First-principles data

formula  symmetry  system  functional  remark  result  measured
NaAlSe2  C2/m  (001) surface, 11.3 Å film  r2SCAN  -  electron affinity 3.3 eV  -
IrPt₂AgO₆  R3, no. 146  -  r2SCAN  -  lattice constant a 5.369 Å; lattice constant c 14.14 Å; density 11.10 g/cm³; mean distance to the nearest neighbour 2.036 Å; mean distance from Pt to its 6 nearest neighbours 2.091 Å  -
Zr₂IrP  P2₁/m, no. 11  (0 0 1) facet, 14.1 Å film  HSE06  doubtful: it includes the strain energy of another functional's geometry  surface energy 1.9 J/m²  -
Cs₂Li₃Br₅  C2/m, no. 12  (0 1 0) facet, 6.5 Å film  HSE06  -  theoretical band gap 5.0 eV  -
FeCo5Al6  Cmmm  (010) surface, 6.0 Å film  PBEsol+SOC  doubtful: it includes the strain energy of another functional's geometry  surface energy 2.6 J/m²  -
rock-salt ScSe  Fm-3m  Ge substituting for Sc, 1 in 16  rMS-RPBEl  -  density of states within about 0.4 eV of the Fermi level 0.581 states/eV per atom  -
ScIrRuAs₂  F222, no. 22  -  M11-L  -  density of states within about 0.4 eV of the Fermi level 0.494 states/eV per atom  -
KTe3O6F  R-3  neutral F vacancy, 44-atom cell  PBEsol  doubtful: the moment doesn't fit the electron count, so bands are partly filled on this k-mesh  net spin moment of the cell 0.556 μB; largest spin moment on one atom 0.019 μB  -
PtCu₂  -  film, in (001) orientation,, about 11 Å thick, with Fe for the outermost Cu  r2SCAN  -  work function 4.8 eV  -
W₂S₃Se  P1, no. 1  Te dopant on a S site (TeS) (site 2 of 3), 1 in 18  DD-r2SCANH  -  theoretical widest gap near the Fermi level 1.539 eV; theoretical gap between filled and empty levels 1.539 eV  -
Hf₃SiC  Cmcm, no. 63  neutral C monovacancy (VC), 30-atom cell, from the pure elements  PBEsol  -  formation energy 2.5 eV  -
NbCoAl  Pnma, no. 62  (1 0 0) facet, 12.1 Å film  r2SCAN  -  surface energy 2.5 J/m²  -
Pt5Ni  Cmmm  (010) surface, 11.6 Å film  SevenNet-0 (machine-learned potential)  -  surface energy 1.5 J/m²  -
molybdenum ditelluride (MoTe₂)  P-6m2, no. 187  2D sheet, 1 layer  HSE06  -  theoretical smallest direct gap 1.480 eV; hole mass (harmonic mean over directions) 0.560 m_e  MoTe2 (P63/mmc): smallest direct gap 1.06 eV (roughly, as the A exciton's energy, at an unstated temperature, by spectroscopic ellipsometry, on exfoliated multilayer flakes)
MgLaNi₂Si₂  P-3m1, no. 164  -  r2SCAN  -  volume 17 Å³ per atom  -
Mn₈V₃FeAl₄  Pm-3m, no. 221  -  mBEEF  doubtful: it includes the strain energy of another functional's geometry  energy of mixing from Mn2FeAl and Mn2VAl in the Fm-3m structure 26.17 meV/atom  -
TiCo₃  I4/mmm, no. 139  (1 0 0) facet, 3.6 Å film  WC  doubtful  magnetic moment 0.6 μB per atom  -
PbTe₂  I4/mcm, no. 140  (1 0 0) facet, 10.3 Å film  PBEsol  doubtful  work function 4.6 eV  -
Mo₃MnAl₂C₂  P3m1, no. 156  (11-20) facet, 7.4 Å film  HSE06  -  magnetic moment 0.4 μB per atom  -
Sc₃TaNb₂C₆  C2/m, no. 12  neutral antisite Nb on the Sc sublattice (NbSc) (site 2 of 2), 36-atom cell  PBEsol  -  density of states within about 0.4 eV of the Fermi level 0.198 states/eV per atom  -
Sn₃Ge₆Si  Cm, no. 8  Al dopant on a Sn site (AlSn) (site 1 of 3), 1 in 9  PET-OMAD-S (machine-learned potential)  -  substitution energy 0.0 eV  -
TaCu₃Zn₂  P4/mmm, no. 123  Ti dopant on a Ta site (TiTa), 1 in 4  HSE06  -  density of states within about 0.4 eV of the Fermi level 0.369 states/eV per atom  -
TiFeSi  Pnma, no. 62  neutral Si monovacancy (VSi), 24-atom cell, from the pure elements  SevenNet-l3i5 (machine-learned potential)  -  formation energy 3.5 eV  -
MnCoPtGa  F-43m, no. 216  (1 1 0) facet, 8.4 Å film  LDA  -  density of states within about 0.2 eV of the Fermi level 0.682 states/eV per atom; spin polarisation near the Fermi level -1.93 %; largest spin moment on one atom 3.818 μB  -